Simulation summary

Crystal  Symmetry  Case  Functional  Remark  Result  lab value
indium arsenide  -  P-for-As substitution (PAs), 1 out of 16  DFT (r2SCAN)  -  lattice constant a 6.094 Å; mean distance from the doped site to its 4 nearest neighbours 2.576 Å; change in volume per atom -0.639 %  -
HfZrSn  P31m  Na substituting for Hf, 1 in 9  DFT (r2SCAN)  -  lattice constant a 7.778 Å; lattice constant c 3.892 Å; mean distance from the doped site to its 4 nearest neighbours 2.816 Å; change in volume per atom 0.258 %  -
cubic AsIrTe  P2_13, #198  -  DFT (r2SCAN)  -  lattice constant a 6.204 Å  -
monoclinic AlNi8Zr3  Cm, #8  Sc-for-Zr substitution (ScZr) (next to 1 Al, 12 Ni and 3 Zr), 1 out of 9  DFT (r2SCAN)  -  lattice constant a 8.353 Å; lattice constant b 4.823 Å; lattice constant c 8.367 Å; mean distance from the doped site to its 16 nearest neighbours 2.881 Å; change in volume per atom -0.272 %  -
trigonal Al3As6GaIn2  P3m1, #156  -  DFT (r2SCAN)  -  lattice constant a 4.113 Å; lattice constant c 20.18 Å  -
monoclinic Bi2Rh  -  -  DFT (r2SCAN)  -  lattice constant a 6.949 Å; lattice constant b 6.861 Å; lattice constant c 7.003 Å; density 11.63 g/cm³; mean distance to the nearest neighbour 2.714 Å; β of the conventional cell 117.0 °  a = 6.924, b = 6.795, c = 6.959 Å (monoclinic alpha phase, single crystal, single-crystal X-ray diffraction, on the paper's own axes), density = 11.86 g/cm³ (α, pycnometric)
tetragonal As2In4PSb  I-4, #82  -  DFT (r2SCAN)  -  lattice constant a 6.176 Å; lattice constant c 12.30 Å  -
CuAu-type NiPt  -  Ti-for-Pt substitution (TiPt), 1 out of 16  DFT (r2SCAN)  -  lattice constant a 2.701 Å; lattice constant c 3.592 Å; mean distance from the doped site to its 12 nearest neighbours 2.625 Å; change in volume per atom -0.118 %  -
Rb2WClBr5  I4mm  -  DFT (r2SCAN)  -  lattice constant a 7.434 Å; lattice constant c 10.30 Å  -
orthorhombic Au2CaSe4Si  I222, #23  -  DFT (PBEsol)  -  lattice constant a 6.466 Å; lattice constant b 7.094 Å; lattice constant c 8.645 Å; density 6.516 g/cm³; mean distance to the nearest neighbour 2.415 Å; mean distance from Au to its 2 nearest neighbours 2.435 Å  -
hexagonal tricalcium silicate  P6_3mc, #186  Ge-for-Si substitution (GeSi), 1 out of 4  DFT (r2SCAN)  -  lattice constant a 7.229 Å; lattice constant c 5.482 Å; mean distance from the doped site to its 4 nearest neighbours 1.751 Å; change in volume per atom 1.312 %  -
CaGaSn  P63/mmc  -  DFT (r2SCAN)  -  lattice constant a 4.469 Å; lattice constant c 17.79 Å  -
monoclinic As3In7Sb4  C2/m, #12  Hg-for-In substitution (HgIn) (next to 1 As and 5 Sb), 1 out of 21  DFT (r2SCAN)  -  lattice constant a 13.79 Å; lattice constant b 4.136 Å; lattice constant c 12.77 Å; mean distance from the doped site to its 6 nearest neighbours 3.012 Å; change in volume per atom -0.069 %  -
monoclinic BaGa2Ni  P2_1/m, #11  -  DFT (r2SCAN)  doubtful: the k-mesh, or the interpolation on it, may be too coarse  lattice constant a 4.087 Å  -
TaNiCuZn  F-43m  -  DFT (r2SCAN)  -  lattice constant a 5.945 Å  -
C15 Ir2Yb  -  -  DFT (r2SCAN)  -  lattice constant a 7.472 Å  a = 7.477 Å (diffraction)
Ca2BiI  R-3m  S substituting for I, 1 in 7  DFT (r2SCAN)  -  lattice constant a 4.612 Å; lattice constant c 22.49 Å; mean distance from the doped site to its 6 nearest neighbours 3.084 Å; change in volume per atom -4.229 %  -
tetragonal C2CuRb  P4_2/mmc, #131  -  DFT (r2SCAN)  -  lattice constant a 4.892 Å; lattice constant c 8.334 Å  a = 4.918 Å (X-ray powder diffraction)
rhombohedral CoF6Ir  R-3, #148  Fe-for-Co substitution (FeCo), 1 out of 4  DFT (r2SCAN)  -  lattice constant a 4.992 Å; lattice constant c 13.65 Å; mean distance from the doped site to its 6 nearest neighbours 1.947 Å; change in volume per atom 0.273 %  -
hexagonal As2GaY6  P-62m, #189  -  DFT (r2SCAN)  -  lattice constant a 7.913 Å; lattice constant c 4.260 Å; density 5.414 g/cm³; mean distance to the nearest neighbour 3.027 Å; shortest distance between two atoms 2.952 Å  -
chalcostibite copper antimony disulfide  Pnma, #62  vanadium-for-Sb substitution, 1 out of 8  DFT (r2SCAN)  -  lattice constant a 6.102 Å; lattice constant b 3.773 Å; lattice constant c 14.19 Å; mean distance from the doped site to its 3 nearest neighbours 2.398 Å; change in volume per atom -2.754 %  -
cubic Al2CTa3  P4_132, #213  -  DFT (r2SCAN)  -  lattice constant a 7.059 Å  -
silicon  -  Cd at a substitutional site (CdSi), 1 out of 54  DFT (r2SCAN)  -  lattice constant a 5.461 Å; mean distance from the doped site to its 4 nearest neighbours 2.518 Å; change in volume per atom 0.883 %  -
Fe13Co3  P4/mmm  -  DFT (r2SCAN)  -  lattice constant a 5.695 Å; lattice constant c 5.696 Å  -